Calculations on rock-salt TiN (+2.4% uniaxial strain along [111]) with PET-OMAD-S (machine-learned potential) yield a lowest zone-center optical phonon frequency (negative if imaginary) of 511.9 cm-1.
With DFT-LDA, we obtain for MgBe2N2 [P-3m1, no. 164] (+1% uniaxial strain along [0001]) a theoretical band-gap energy of 4.00 eV.
Calculations on CdCS3 [R-3c, no. 167] with DFT (PBEsol) yield a lowest zone-center optical phonon frequency (negative if imaginary) of -64.86 cm-1, a mean electronic dielectric constant ε_∞ of 7.934 and a directionally averaged long-wavelength refractive index of 2.817.
With PET-OMat-S (machine-learned potential), we obtain for Cs2SnBr5Cl [I4mm, no. 107] a bulk modulus B of 8 GPa.
With SCAN, we obtain for RuIr [P-6m2, no. 187] a D(E) averaged from about 0.2 eV below to about 0.2 eV above E_F of 0.812 states/eV per atom.
Calculations on CsS2 [I4/mmm, no. 139] with DFT (PBE) yield a theoretical band-gap energy of 0.00 eV.
With BLYP, we obtain for Rb2PtTe2 [Immm, no. 71] a theoretical direct band gap of 1.456 eV.
Calculations on Nb3Ir [Pm-3n] with DFT (PBE) yield a D(E) averaged from about 0.2 eV below to about 0.2 eV above E_F of 0.666 states/eV per atom.
Calculations on NiAg3 [P-6m2, no. 187] with PET-OMat-S (machine-learned potential) yield a c44 of 27.96 GPa, a Voigt-Reuss-Hill Poisson ratio ν_VRH of 0.357, a longitudinal sound speed in the polycrystalline material of 3.893 km/s, a v_t (polycrystal) of 1.835 km/s and a Debye temperature from elastic constants of 243.9 K.
Calculations on fluorite-type PtGa2 [Fm-3m, no. 225] with r2SCAN meta-GGA yield a D(E) averaged from about 0.2 eV below to about 0.2 eV above E_F of 0.352 states/eV per atom, a mean Fermi speed of 11.40 10⁵ m/s, an unscreened plasma energy averaged over polarisation directions of 8.459 eV and a (ρλ)_avg over directions of 8.156 10⁻¹⁶ Ω m².
With PBEsol on HSE06 bands + spin-orbit coupling, we obtain for rutile GeO2 [P42/mnm] (+0.75% biaxial strain in the (001) plane) a mean mobility of electrons over crystal directions at 300 K of 379.3 cm²/(V s), a mean electron mobility in the plane of strain at 300 K of 335.4 cm²/(V s) and a μ_e at 300 K (⊥ strained plane) of 467.2 cm²/(V s).
Calculations on Zn2AuGe [F-43m, no. 216] with rSCAN yield a D(E) averaged from about 0.2 eV below to about 0.2 eV above E_F of 0.449 states/eV per atom and a mean Fermi speed of 10.00 10⁵ m/s.
With HSE06@PBE, we obtain for wurtzite ZnO [P63mc, no. 186] (-1.6% biaxial strain in the (0001) plane) a theoretical band-gap energy of 2.57 eV. Experiment gives unstrained ZnO (P63mc) a band gap of 3.37 eV (powder, 10 K, photoluminescence).
Calculations on HfTi2N3 [I4/mmm, no. 139] with r2SCAN meta-GGA yield a D(E) averaged from about 0.2 eV below to about 0.2 eV above E_F of 0.358 states/eV per atom, a modulus of rigidity (Hill average) of 180.7 GPa, a VRH-averaged elastic modulus E of 445.5 GPa, a c11 of 538.9 GPa, a c12 of 202.8 GPa and a c13 of 120.8 GPa.
Calculations on ScAu2 [I4/mmm] with DFT (PBEsol) yield an E_form of -0.85 eV/atom. In the lab, it shows a formation enthalpy of -250.2 kJ/mol (high-temperature direct synthesis calorimetry).
Calculations on AuAgIn [F-43m, no. 216] with DFT (PBE) (remark: without LO-TO splitting) yield a highest optical phonon frequency at Γ of 136 cm-1.
Calculations on Li4H3Cl [Pm-3m, no. 221] with DFT (PBEsol) (remark: doubtful) yield a m_h* (harmonic average over directions) of 1.364 m₀.
Calculations on HfZr2CN2 [P-3m1] with r2SCAN meta-GGA yield an E_form of -1.68 eV/atom.
Calculations on antifluorite Na2O (at 15 GPa) with DFT (PBEsol) yield a volume per atom of 11.6 Å^3/atom. Experiment gives Na2O (Fm-3m) at ambient pressure a volume of 14.25 Å³/atom (diffraction).
With DFT-LDA, we obtain for MgPb3Se4 [Pm-3m, no. 221] a bulk modulus B of 60 GPa.
Calculations on WMoGe2Si2 [P4/mmm, no. 123] with DFT (PBEsol) yield a D(E) averaged from about 0.2 eV below to about 0.2 eV above E_F of 0.145 states/eV per atom, a modulus of rigidity (Hill average) of 170.2 GPa, a VRH-averaged elastic modulus E of 400.0 GPa, a c11 of 387.1 GPa, a c12 of 120.9 GPa and a c13 of 95.28 GPa.
Calculations on AuSn3 [Pm-3m, no. 221] with r2SCAN meta-GGA (remark: doubtful) yield a D(E) averaged from about 0.2 eV below to about 0.2 eV above E_F of 0.345 states/eV per atom.
With DFT (PBEsol), we obtain for Li7Zn [P-6m2, no. 187] a theoretical band-gap energy of 0.00 eV.
With DFT (PBE), we obtain for zinc-blende ZnS [F-43m, no. 216] a volume per atom of 20.1 Å^3/atom. As measured, it has a volume of 19.78 Å³/atom (diffraction).
Calculations on BN [P-6m2, no. 187] with HSE06@PBE yield a theoretical direct band gap of 5.805 eV. Experiment gives BN (hexagonal layered, P63/mmc) a smallest direct gap of 6.36 eV (film, 300 K, photocurrent excitation spectroscopy).
Calculations on Ta3VC2 [P3m1, no. 156] with DFT (PBEsol) yield a volume per atom of 12.9 Å^3/atom.
With r2SCAN meta-GGA, we obtain for alpha-Ta2C (at 9 GPa) a phonon-limited in-plane resistivity ρ_ab at 300 K of 13.66 μΩ cm, a phonon-limited resistivity along the c axis at 300 K of 10.89 μΩ cm, a λ_e-ph of 0.187 and a mean free path of electrons at 300 K of 19.37 nm. As measured, Ta2C (P-3m1) at ambient pressure has a resistivity of 49 μΩ cm (293 K).
With MS2, we obtain for CdZnSe2 [P-4m2, no. 115] an E_form of -0.60 eV/atom.
Calculations on B8P7N [P3m1, no. 156] with mBJ yield a m_h* (harmonic average over directions) of 0.399 m₀.
With MACE-MPA-0 (machine-learned potential), we obtain for TiNb [Pm-3m] an E_form of 0.08 eV/atom.
Calculations on NaNGeO [R3m, no. 160] with revPBE yield a volume per atom of 20.3 Å^3/atom.
With MS2, we obtain for ScBr3 [Pm-3m, no. 221] a volume per atom of 36.8 Å^3/atom.